Experiment gives MnNi (P4/mmm) at ambient pressure a volume of 11.89 Å³/atom (diffraction).
Q: What does PET-OMat-S (machine-learned potential) give for L10 MnNi (external pressure of 12 GPa)?
A: The average volume per atom is 10.3 A^3/atom.

Task: estimate the LAK result for MgZnSe2 in P-4m2 (-0.5% biaxial strain in the (100) plane).
Answer: average volume per atom 25.0 A^3/atom